Task: estimate the GGA-PBEsol result for Fe3NiO4 (space group Pmmm) (+2% biaxial strain in the (001) plane) (remark: doubtful).
Answer: magnetic moment 1.6 Bohr magnetons per atom

Task: estimate the PBE+U result for Cd2FePO6 (space group No. 36).
Answer: magnetic moment 0.0 Bohr magnetons per atom

Q: What does GGA-PBEsol give for MgZn4O5 (space group No. 156) (-0.5% (0001) biaxial strain)?
A: The cell length a is 3.232 Å, the lattice parameter c is 26.09 Å, the D_calc is 5.147 g/cm^3, the average distance from each atom to its closest neighbor is 1.969 Å, the minimum first-shell distance around Mg is 1.957 Å and the distance from magnesium to the furthest atom in its first coordination sphere is 1.981 Å.

Task: estimate the GGA-PBE result for RuRh (space group No. 12) (+0.8% (100) biaxial strain).
Answer: distance from ruthenium to the furthest atom in its first coordination sphere 2.750 Å and lattice strain Δd/d0 of the (100) planes -0.364 %

Q: What does GGA-PBEsol give for AuTe2I (space group No. 51) (remark: doubtful)?
A: The density of electronic states g(E) within roughly 0.2 eV on either side of the Fermi level is 0.115 states/eV per atom.

Q: What does GGA-PBE give for SnGeSiN4 (space group No. 6) (+4.5% (100) biaxial strain)?
A: The cell length a is 8.044 Å, the b is 3.288 Å, the lattice parameter c is 8.639 Å, the D_calc is 4.688 g/cm^3, the average distance from each atom to its closest neighbor is 1.853 Å and the minimum first-shell distance around Sn is 2.024 Å.

Q: What does PET-OMAD-S (machine-learned potential) give for TiZr2TaSi4 (space group No. 47)?
A: The heat of formation is -0.5 eV atom⁻¹.

Task: estimate the AM05 result for CaMnNiP2 (space group I-4m2) (remark: doubtful: it includes the strain energy of another functional's geometry).
Answer: heat of formation -0.9 eV atom⁻¹

Task: estimate the r²SCAN result for CaMn2As2O10 (space group Fddd).
Answer: magnetic moment 0.4 Bohr magnetons per atom

Q: What does GGA-PBEsol give for MnSe (space group No. 36) (-2% [010] uniaxial strain)?
A: The maximum atom-resolved spin moment is 3.907 μ_B, the E_strain is 0.931 meV per atom and the applied uniaxial stress (σ > 0 for tension) is -0.533 GPa.

Q: What does WC give for BaSrO2 (space group R-3m) (-4.5% biaxial strain in the (0001) plane)?
A: The theoretical bandgap is 2.4 eV.

Q: What does rev-vdW-DF2 give for FeSe (space group No. 129) (remark: doubtful)?
A: The density of electronic states g(E) within roughly 0.2 eV on either side of the Fermi level is 0.754 states/eV per atom, the mean Fermi speed is 2.443 10⁵ m/s, the intraband plasma frequency ωp (isotropic average) is 2.813 eV, the ħω_p,ab is 3.402 eV, the free-carrier plasma energy in the c direction is 0.772 eV and the (ρλ)_avg over directions is 17.53 10⁻¹⁶ Ω m².
When FeSe (P4/nmm) is measured, the plasma energy is 1.36 eV (roughly, in the basal plane, from two Drude terms together, at 8 and 300 K, by infrared and optical reflectance, on a film) and the plasma energy is 1.36 eV (film, in the basal plane, 300 K, infrared conductivity).

Task: estimate the r2SCAN0 result for melilite-type Ca2CoSi2O7 (ferromagnetic).
Answer: theoretical bandgap 5.4 eV

Q: What does r2SCAN+rVV10 give for BaAl2HfO6 (space group No. 155)?
A: The heat of formation is -3.2 eV atom⁻¹.

Q: What does GGA-PBE give for Li3SeS2 (space group P4/mmm) (at 20 GPa)?
A: The volume change is -22.20 %.

Q: What does r²SCAN give for Pb5SnS4Se2 (space group No. 12) (+3% [010] uniaxial strain, lateral dimensions fixed)?
A: The theoretical minimum direct band gap is 0.580 eV.

Task: estimate the GGA-PBE result for B2 RhFe (space group No. 221).
Answer: density of electronic states g(E) within roughly 0.2 eV on either side of the Fermi level 1.046 states/eV per atom, mean Fermi speed 3.043 10⁵ m/s, electron spin polarization in an energy window around EF -74.52 % and maximum atom-resolved spin moment 3.069 μ_B
Experimentally, it has an ordered moment of 3.3 μB (for Fe, in the antiferromagnetic phase, by neutron diffraction).

Q: What does r²SCAN give for W3Mo5N8 (space group P3m1) (+1.6% uniaxial strain along [0001])?
A: The density of electronic states g(E) within roughly 0.4 eV on either side of the Fermi level is 0.358 states/eV per atom, the E_strain is 5.130 meV per atom and the applied uniaxial stress (σ > 0 for tension) is 10.37 GPa.

Task: estimate the GGA-PBE result for KLiTaNbO6 (space group No. 146).
Answer: electron effective mass 0.88 m₀

Task: estimate the r²SCAN result for rock-salt PbSe (space group Fm-3m).
Answer: cell length a 6.179 Å, D_calc 8.059 g/cm^3, average distance from each atom to its closest neighbor 3.089 Å, minimum first-shell distance around Pb 3.089 Å and distance from lead to the furthest atom in its first coordination sphere 3.089 Å
Experimentally, it has a = 6.125 Å (cubic) and a density of 8.3 g/cm³ (rock salt, 300 K).

Q: What does r²SCAN give for Li2HfWO6 (space group No. 146) (remark: doubtful: it includes the strain energy of another functional's geometry)?
A: The heat of formation is -2.8 eV atom⁻¹.

Q: What does GGA-PBEsol give for InGaAl2N4 (space group P3m1) (remark: without LO-TO splitting)?
A: The highest Γ-point phonon frequency is 782 cm⁻¹.

Q: What does GGA-PBEsol give for SnTe (space group No. 225) (using the GeTe cell parameters)?
A: The average distance from each atom to its closest neighbor is 2.952 Å and the average distance from the Sn site to its 6 nearest neighbors is 2.952 Å.

Q: What does rev-vdW-DF2 give for Mn2Sb2Te5 (space group P-3m1)?
A: The volume per atom is 29 A^3/atom.